{"compound": "SnS (010)", "space_group": "Pnma", "system": "t_film = 4.0 Å", "method": "PBE", "calculated energy band gap [eV]": 1.2, "experiment": "bulk SnS (orthorhombic (GeS-type, Pnma)): band gap = 1.16 eV (single crystal, 20 K, x-polarised optical absorption)"}
{"compound": "Ga6AsP3N2", "space_group": "P1", "method": "PBE0", "calculated energy band gap [eV]": 3.0}
{"compound": "ZrS", "space_group": "P4/nmm", "method": "RPBE", "calculated energy band gap [eV]": 0.0, "experiment": "ZrS (NaCl type, Fm-3m): band gap = 0 eV (a metal, no gap)"}
{"compound": "MoGeSi", "space_group": "I4mm", "method": "PBEsol", "calculated energy band gap [eV]": 0.0}
{"compound": "TaNb3N4O4", "space_group": "Cm", "method": "vdW-DF-cx", "calculated energy band gap [eV]": 1.7}
{"compound": "hawleyite (CdS)", "method": "HSE06", "calculated energy band gap [eV]": 2.2, "experiment": "band gap = 2.42 eV (sphalerite, 298 K)"}
{"compound": "ordered Hf0.5Zr0.5SSe", "system": "two-dimensional (2D) nanosheet", "method": "HSEsol", "calculated energy band gap [eV]": 1.1}
{"compound": "WMoN (11-20)", "space_group": "R3m", "system": "t_film = 5.7 Å", "method": "r2SCAN", "calculated energy band gap [eV]": 0.0}
{"compound": "W2MoS3Se3", "system": "two-dimensional (2D) nanosheet", "method": "HSE06", "calculated energy band gap [eV]": 2.2}
{"compound": "AlN (10-10)", "system": "t_film = 16.2 Å", "method": "PBEsol", "calculated energy band gap [eV]": 2.8, "experiment": "bulk AlN (P63mc): band gap = 6.3 eV (direct)"}
{"compound": "ordered InSe0.5S0.5", "space_group": "Pm", "method": "rev-vdW-DF2", "calculated energy band gap [eV]": 0.5}
{"compound": "CaGa2Sb2 (11-20)", "space_group": "R-3m", "system": "t_film = 4.4 Å", "method": "PBE", "calculated energy band gap [eV]": 0.8}